* Cu₂MnAl Heusler alloy [Fm3̄m]: DFT-r2SCAN B0 131 GPa; vs observed: bulk modulus 109.9 GPa (300 K, from the elastic constants measured by Michelutti et al.)
* orthorhombic ThRhC₂ [Amm2]: DFT-r2SCAN B0 183 GPa
* hexagonal BaGa(BO₃)F₂ [P6̄2c]: DFT-r2SCAN B0 78 GPa
* orthorhombic FeSiB [Cmcm]: DFT-r2SCAN B0 164 GPa
* orthorhombic Sr₃Pd₃Sn [Cmcm]: r2SCAN+rVV10 B0 54 GPa
* monoclinic InGa₂P₃ [Cc]: r2SCAN+rVV10 B0 83 GPa
* orthorhombic MnFeO₃ [Ibca]: r2SCAN+U B0 185 GPa
* hexagonal Ba₃Sr₃Sb₂N₂ [P6₃/mmc]: DFT-r2SCAN B0 40 GPa
* orthorhombic Sr₃Ni₂Cu₄P₆ [Immm]: DFT-r2SCAN B0 84 GPa
* SbF3 [Ama2]: r2SCAN+D4 B0 20 GPa
* orthorhombic Sc₂Ru₅B₄ [Pbam]: DFT-r2SCAN B0 261 GPa
* monoclinic Ca₂ScRuO₆ [P2₁/c]: DFT-r2SCAN B0 169 GPa